{"compound": "thiourea (CH4N2S)", "space_group": "Pnma", "system": "+1.2% uniaxial strain along [001]", "method": "PET-MAD-S 1.6+D3(BJ) (machine-learned potential)", "volume [Å3/atom]": 10.5, "lab value": "unstrained CH4N2S (Pnma): volume 11.27 Å³/atom (diffraction)"}
{"compound": "LaLuO3", "space_group": "P3m1", "method": "r2SCAN meta-GGA", "volume [Å3/atom]": 14.6}
{"compound": "PbNbF6", "space_group": "Fm-3m", "method": "DFT-LDA", "volume [Å3/atom]": 20.6}
{"compound": "Hf2WPt", "space_group": "P4/mmm", "method": "rSCAN", "volume [Å3/atom]": 18.0}
{"compound": "Nb6PdGa", "space_group": "P3", "method": "r2SCAN meta-GGA", "volume [Å3/atom]": 17.2}
{"compound": "ScInGa2N4", "space_group": "P4/mmm", "method": "DFT (PBEsol)", "volume [Å3/atom]": 10.9}
{"compound": "Pb5Sn2Se7", "space_group": "Immm", "system": "ordered, space group Immm, 48% unlike pairs", "method": "SOGGA11", "volume [Å3/atom]": 27.6}
{"compound": "GeTe3", "space_group": "P4/mmm", "method": "SCAN+rVV10", "volume [Å3/atom]": 28.9}
{"compound": "orthorhombic CsPbBr3", "space_group": "Pnma", "method": "r2SCAN meta-GGA", "volume [Å3/atom]": 38.5, "lab value": "volume 39.66 Å³/atom (293 K, diffraction)"}
{"compound": "LuCoF5", "space_group": "C2/c", "method": "DFT (PBEsol)", "volume [Å3/atom]": 14.1}
{"compound": "MnCoPd2Ni2", "space_group": "P2/m", "system": "under uniaxial strain of -1.5% in the [010] direction", "method": "PET-OMat-S (machine-learned potential)", "volume [Å3/atom]": 12.8}
{"compound": "Rh7In", "space_group": "Fm-3m", "method": "HSE06 hybrid DFT", "volume [Å3/atom]": 14.1}
{"compound": "IrMn7", "space_group": "Fm-3m", "system": "under uniaxial strain of +0.5% in the [001] direction", "method": "MACE-MPA-0 (machine-learned potential)", "volume [Å3/atom]": 11.8}
{"compound": "Cu2ZnGeS2Se2", "space_group": "Fmm2", "method": "DFT-LDA", "volume [Å3/atom]": 19.7}
{"compound": "FeCo9Pt2", "space_group": "P3m1", "system": "+2% (11-20) biaxial strain", "method": "EAM (force field)", "volume [Å3/atom]": 11.9}
{"compound": "NiAl", "space_group": "P213", "method": "SevenNet-0 (machine-learned potential)", "volume [Å3/atom]": 12.3, "lab value": "NiAl (Pm-3m): volume 11.96 Å³/atom (diffraction)"}